Calculations on LiNb2O5 in No. 65 (+1.5% uniaxial strain along [010]) with r2SCAN yield a DOS near EF (about ±0.2 eV) of 0.218 states/eV per atom, a strain energy per atom of 2.274 meV atom⁻¹ and a uniaxial normal stress (compression negative) of 3.776 GPa. With LDA, we obtain for γ''-iron mononitride a DOS near EF (about ±0.2 eV) of 0.659 states/eV per atom and an average band velocity magnitude at EF of 3.668 10⁵ m/s. Calculations on MnFe7 in P2/m with r2SCAN yield a DOS near EF (about ±0.2 eV) of 0.791 states/eV per atom, a spin polarization around the Fermi energy of -54.88 % and a maximum site-projected spin moment of 3.215 μB. With r2SCAN, we obtain for beta′-AgZn in Pm-3m (+2.25% shear strain between [001] and [110]) a DOS near EF (about ±0.2 eV) of 0.233 states/eV per atom, an average band velocity magnitude at EF of 14.76 10⁵ m/s, a strain energy per atom of 1.019 meV atom⁻¹ and a shear stress of 1.265 GPa. With PBEsol, we obtain for lanthanum mononitride in No. 225 (on the lattice of HoN) a DOS near EF (about ±0.2 eV) of 0.374 states/eV per atom, an average band velocity magnitude at EF of 6.150 10⁵ m/s, a shear modulus (VRH average) of 69.19 GPa, a VRH Young's modulus of 192.2 GPa, a c11 of 514.1 GPa and a c12 of 175.8 GPa. Calculations on Cu3Sn in Fm-3m (on the lattice of Ge3Sn) with WC yield a DOS near EF (about ±0.2 eV) of 0.319 states/eV per atom and an average band velocity magnitude at EF of 8.721 10⁵ m/s. With RPBE, we obtain for BaTl2 in P63/mmc (remark: doubtful) a DOS near EF (about ±0.2 eV) of 0.326 states/eV per atom. With PBEsol, we obtain for BiMnO3 in R3c a DOS near EF (about ±0.2 eV) of 0.137 states/eV per atom, a spin polarization around the Fermi energy of 97.74 % and a maximum site-projected spin moment of 3.634 μB. In experiments on BiMnO3 (monoclinic perovskite, C2), the ordered moment is 3.2 μB (for Mn, 20 K, neutron powder diffraction). Calculations on face-centered cubic gold with rSCAN yield a DOS near EF (about ±0.2 eV) of 0.270 states/eV per atom and an average band velocity magnitude at EF of 14.33 10⁵ m/s. Calculations on In2GaP2Sb in No. 107 with PBE yield a DOS near EF (about ±0.2 eV) of 0.543 states/eV per atom. Calculations on L12 Pt3Ga (+1.5% uniaxial strain along [001]) with revTPSS yield a DOS near EF (about ±0.2 eV) of 0.640 states/eV per atom, an average band velocity magnitude at EF of 3.536 10⁵ m/s and a uniaxial normal stress (compression negative) of 3.257 GPa. Calculations on WC-type NbN in P-6m2 with PBE yield a DOS near EF (about ±0.2 eV) of 0.114 states/eV per atom, a polarization-averaged intraband plasma energy of 1.528 eV, a basal-plane Drude plasma energy ħω_p of 1.616 eV, an unscreened plasma frequency along c of 1.332 eV, an orientationally averaged ρλ figure of merit of 63.77 10⁻¹⁶ Ω m² and a (ρλ)_ab of 57.52 10⁻¹⁶ Ω m². Experimentally, NbN (Fm-3m) has a plasma energy of 10.6 eV (film, ellipsometry) and a plasma energy of 9.15 eV (film, Drude-Lorentz fit to a published dielectric function). Calculations on TiSnTe4 in No. 10 (+2% uniaxial strain along [010], other dimensions held) with PBE yield a DOS near EF (about ±0.2 eV) of 0.534 states/eV per atom. With PW91, we obtain for D022 niobium trialuminide in No. 139 (+1.2% uniaxial strain along [001]) a DOS near EF (about ±0.2 eV) of 0.140 states/eV per atom, a strain energy per atom of 1.810 meV atom⁻¹ and a uniaxial normal stress (compression negative) of 2.978 GPa. With r2SCAN+rVV10, we obtain for HfTa2NbN4 in P2/m a DOS near EF (about ±0.2 eV) of 0.368 states/eV per atom. Calculations on Ti2CN in No. 123 (+1.5% biaxial strain in the (100) plane) with PBEsol yield a DOS near EF (about ±0.2 eV) of 0.314 states/eV per atom, an average band velocity magnitude at EF of 6.013 10⁵ m/s, a strain energy per atom of 7.928 meV atom⁻¹ and a mean biaxial stress (tension positive) of 8.843 GPa. Calculations on MgLaTl in No. 189 with r2SCAN (remark: doubtful) yield a DOS near EF (about ±0.2 eV) of 0.162 states/eV per atom. Calculations on GaTa in No. 65 with LDA yield a DOS near EF (about ±0.2 eV) of 0.378 states/eV per atom and an average band velocity magnitude at EF of 5.831 10⁵ m/s. Calculations on MoReTe4 in No. 187 with LDA yield a DOS near EF (about ±0.2 eV) of 0.613 states/eV per atom. With PBEsol, we obtain for CaCu5-type YCu5 in No. 191 (remark: doubtful: the average over energy may be far from the value at the Fermi level itself, and can even change the other way) a DOS near EF (about ±0.2 eV) of 0.555 states/eV per atom. Calculations on HfPtSe4 in P-3m1 (-1.5% biaxial strain in the (0001) plane) with rev-vdW-DF2 yield a DOS near EF (about ±0.2 eV) of 0.106 states/eV per atom, a strain energy per atom of 5.195 meV atom⁻¹ and a mean biaxial stress (tension positive) of -2.381 GPa. With LDA, we obtain for a 2D slab of vanadium(IV) oxide a DOS near EF (about ±0.2 eV) of 0.534 states/eV per atom, a spin polarization around the Fermi energy of 89.38 % and a maximum site-projected spin moment of 0.731 μB. With PBE, we obtain for A15 Mo3Pt in No. 223 a DOS near EF (about ±0.2 eV) of 1.008 states/eV per atom. Calculations on Pd2Ge in No. 194 (at 6 GPa) with PBEsol yield a DOS near EF (about ±0.2 eV) of 0.495 states/eV per atom.